{"compound": "Mo₃S₅Te", "system": "sheet", "method": "r²SCAN", "a-axis length [Å]": 3.245, "lattice parameter b [Å]": 16.77, "thickness between the outermost atoms [Å]": 3.533}
{"compound": "VW₃S₇Se", "space_group": "No. 6", "method": "r²SCAN+D3(BJ)", "a-axis length [Å]": 5.523, "lattice parameter b [Å]": 3.186, "unit-cell parameter c [Å]": 12.29}
{"compound": "CuAu-ordered AlCuS₂", "system": "O dopant on a S site, substituted fraction x = 1/32", "method": "HSE", "a-axis length [Å]": 3.697, "unit-cell parameter c [Å]": 5.428, "average distance from the dopant site to its 4 nearest neighbors [Å]": 2.428, "atomic volume change ΔΩ/Ω0 [%]": -0.354}
{"compound": "AlW₂V₃", "space_group": "No. 123", "system": "Ge dopant on an Al site, substituted fraction x = 1/4", "method": "r²SCAN", "a-axis length [Å]": 3.130, "unit-cell parameter c [Å]": 8.788, "average distance from the dopant site to its 14 nearest neighbors [Å]": 2.815, "atomic volume change ΔΩ/Ω0 [%]": -0.420}
{"compound": "Rh4CuZnGa2", "space_group": "P4/mmm", "method": "r²SCAN", "a-axis length [Å]": 4.213, "unit-cell parameter c [Å]": 5.950}
{"compound": "PtCu3", "space_group": "Pm-3m", "system": "W substituting for Pt, 1 in 8", "method": "r²SCAN", "a-axis length [Å]": 3.685, "average distance from the dopant site to its 12 nearest neighbors [Å]": 2.596, "atomic volume change ΔΩ/Ω0 [%]": 0.175}
{"compound": "RhTi₂", "space_group": "No. 139", "system": "Na dopant on a Rh site, substituted fraction x = 1/9", "method": "r²SCAN", "a-axis length [Å]": 3.064, "unit-cell parameter c [Å]": 9.883, "average distance from the dopant site to its 8 nearest neighbors [Å]": 2.731, "atomic volume change ΔΩ/Ω0 [%]": 1.728}
{"compound": "Al₄Cr₂Zr", "space_group": "No. 139", "method": "r²SCAN", "a-axis length [Å]": 6.455, "unit-cell parameter c [Å]": 4.997}
{"compound": "Sc₄Y₂O₉", "space_group": "No. 8", "system": "S dopant on an O site (site 7 of 9), 3.7% S doping", "method": "r²SCAN", "a-axis length [Å]": 13.64, "lattice parameter b [Å]": 3.319, "unit-cell parameter c [Å]": 8.262, "average distance from the dopant site to its 4 nearest neighbors [Å]": 2.524, "atomic volume change ΔΩ/Ω0 [%]": 2.827}
{"compound": "AuRh₃Y₂", "space_group": "No. 166", "system": "Ni dopant on an Au site, substituted fraction x = 1/4", "method": "r²SCAN", "a-axis length [Å]": 5.382, "unit-cell parameter c [Å]": 12.87, "average distance from the dopant site to its 6 nearest neighbors [Å]": 2.558, "atomic volume change ΔΩ/Ω0 [%]": -1.760}
{"compound": "AlTi₂N MAX phase", "method": "r²SCAN", "a-axis length [Å]": 2.977, "unit-cell parameter c [Å]": 13.62, "expt.": "a = 2.989, c = 13.614 Å (H phase, 298 K)"}
{"compound": "Ga₂Zn₂Y", "space_group": "No. 69", "method": "r²SCAN", "a-axis length [Å]": 5.761, "lattice parameter b [Å]": 5.764, "unit-cell parameter c [Å]": 10.78, "density [g/cc]": 6.665, "average nearest-neighbour interatomic distance [Å]": 2.583, "average distance d_avg from Y to the 16 nearest atoms [Å]": 3.246}
{"compound": "AlCo₂Si₂", "space_group": "No. 164", "system": "In dopant on an Al site, substituted fraction x = 1/9", "method": "r²SCAN", "a-axis length [Å]": 3.924, "unit-cell parameter c [Å]": 4.583, "average distance from the dopant site to its 6 nearest neighbors [Å]": 2.460, "atomic volume change ΔΩ/Ω0 [%]": 1.553}
{"compound": "Li2In2SiS6", "space_group": "Cc", "method": "HSE", "a-axis length [Å]": 12.18, "lattice parameter b [Å]": 7.096, "unit-cell parameter c [Å]": 12.15, "expt.": "a = 12.074, b = 7.022, c = 12.08 Å (single crystal, 296 K, single-crystal diffraction, on the paper's own axes)"}
{"compound": "Al₂Ga₃In₃P₈", "space_group": "No. 25", "system": "Ge dopant on a P site (next to 1 Al, 1 Ga and 2 In), substituted fraction x = 1/16", "method": "r²SCAN", "a-axis length [Å]": 3.947, "lattice parameter b [Å]": 7.961, "unit-cell parameter c [Å]": 11.43, "average distance from the dopant site to its 4 nearest neighbors [Å]": 2.515, "atomic volume change ΔΩ/Ω0 [%]": 0.759}
{"compound": "IrAl3", "space_group": "P63/mmc", "system": "In substituting for Al (3-fold site), 4.17% In", "method": "r²SCAN", "a-axis length [Å]": 4.305, "unit-cell parameter c [Å]": 7.741, "average distance from the dopant site to its 3 nearest neighbors [Å]": 2.605, "atomic volume change ΔΩ/Ω0 [%]": 1.573}
{"compound": "Mg₂C₃", "space_group": "No. 12", "system": "Zn dopant on a Mg site, substituted fraction x = 1/24", "method": "HSE", "a-axis length [Å]": 4.797, "lattice parameter b [Å]": 4.650, "unit-cell parameter c [Å]": 5.008, "average distance from the dopant site to its 6 nearest neighbors [Å]": 2.385, "atomic volume change ΔΩ/Ω0 [%]": -0.154}
{"compound": "M-type TaGdO₄", "system": "F dopant on an O site (4-fold site), substituted fraction x = 1/16", "method": "GGA-PBEsol", "a-axis length [Å]": 6.998, "lattice parameter b [Å]": 11.06, "unit-cell parameter c [Å]": 5.083, "mean distance between the dopant and the closest atom [Å]": 2.079, "atomic volume change ΔΩ/Ω0 [%]": 1.528}
{"compound": "Rh₆HfSc", "space_group": "No. 123", "method": "r²SCAN", "a-axis length [Å]": 5.530, "unit-cell parameter c [Å]": 3.906, "density [g/cc]": 11.69, "average nearest-neighbour interatomic distance [Å]": 2.756, "average distance d_avg from Hf to the 12 nearest atoms [Å]": 2.759}
{"compound": "MnCrNb₂", "space_group": "No. 225", "method": "r²SCAN", "a-axis length [Å]": 6.131, "density [g/cc]": 8.437, "average nearest-neighbour interatomic distance [Å]": 2.655, "minimum interatomic distance [Å]": 2.655}
{"compound": "Ni₂SiO₄ spinel", "system": "C dopant on a Si site, substituted fraction x = 1/4", "method": "r²SCAN", "a-axis length [Å]": 7.949, "average distance from the dopant site to its 4 nearest neighbors [Å]": 1.435, "atomic volume change ΔΩ/Ω0 [%]": -3.410}
{"compound": "Zn₅Mg₂O₇", "space_group": "No. 44", "system": "Cu dopant on a Zn site (site 1 of 3), substituted fraction x = 1/10", "method": "r²SCAN", "a-axis length [Å]": 3.203, "lattice parameter b [Å]": 22.32, "unit-cell parameter c [Å]": 4.609, "average distance from the dopant site to its 4 nearest neighbors [Å]": 1.969, "atomic volume change ΔΩ/Ω0 [%]": -0.393}
{"compound": "ZrTaIr6", "space_group": "P4/mmm", "method": "r²SCAN", "a-axis length [Å]": 5.557, "unit-cell parameter c [Å]": 3.920}
{"compound": "Ti6Cr2C3N5", "space_group": "P1", "system": "F substituting for N (site 4 of 5), 1 in 10", "method": "GGA-PBEsol", "a-axis length [Å]": 2.995, "lattice parameter b [Å]": 6.664, "unit-cell parameter c [Å]": 7.867, "average distance from the dopant site to its 6 nearest neighbors [Å]": 2.282, "atomic volume change ΔΩ/Ω0 [%]": 1.315}
{"compound": "InZn₃Ca₄", "space_group": "No. 139", "method": "r²SCAN", "a-axis length [Å]": 5.268, "unit-cell parameter c [Å]": 14.69}
{"compound": "TlSe-type InGaTe2", "space_group": "I4/mcm", "system": "Pt substituting for Ga, 1 in 8", "method": "r²SCAN", "a-axis length [Å]": 8.388, "unit-cell parameter c [Å]": 6.925, "average distance from the dopant site to its 4 nearest neighbors [Å]": 2.620, "atomic volume change ΔΩ/Ω0 [%]": -1.564}
{"compound": "Mo₂W₃Nb₃", "space_group": "No. 166", "method": "r²SCAN", "a-axis length [Å]": 4.540, "unit-cell parameter c [Å]": 22.23}
{"compound": "ZnHg₂CdS₄", "space_group": "No. 121", "system": "Cu dopant on a Zn site, substituted fraction x = 1/4", "method": "r²SCAN", "a-axis length [Å]": 5.736, "unit-cell parameter c [Å]": 11.61, "average distance from the dopant site to its 4 nearest neighbors [Å]": 2.284, "atomic volume change ΔΩ/Ω0 [%]": -0.778}
{"compound": "beta-ZnC₂O₄", "system": "Cd dopant on a Zn site, substituted fraction x = 1/4", "method": "r²SCAN+D3(BJ)", "a-axis length [Å]": 5.465, "lattice parameter b [Å]": 5.072, "unit-cell parameter c [Å]": 6.169, "average distance from the dopant site to its 6 nearest neighbors [Å]": 2.277, "atomic volume change ΔΩ/Ω0 [%]": 3.424}
{"compound": "L12 Pt₃Zr", "method": "r²SCAN", "a-axis length [Å]": 4.022, "density [g/cc]": 17.26, "average nearest-neighbour interatomic distance [Å]": 2.844, "minimum interatomic distance [Å]": 2.844, "expt.": "a = 3.99 Å (diffraction)"}
{"compound": "NbHf₂CN₂", "space_group": "No. 107", "system": "Zr dopant on a Hf site (next to 4 C and 2 N), substituted fraction x = 1/10", "method": "r²SCAN", "a-axis length [Å]": 3.200, "unit-cell parameter c [Å]": 13.63, "average distance from the dopant site to its 6 nearest neighbors [Å]": 2.294, "atomic volume change ΔΩ/Ω0 [%]": 0.307}
{"compound": "NiPtSr₂O₆", "space_group": "No. 148", "system": "Ba dopant on a Sr site, substituted fraction x = 1/6", "method": "GGA-PBEsol", "a-axis length [Å]": 5.567, "unit-cell parameter c [Å]": 13.17, "average distance from the dopant site to its 9 nearest neighbors [Å]": 2.745, "atomic volume change ΔΩ/Ω0 [%]": 1.956}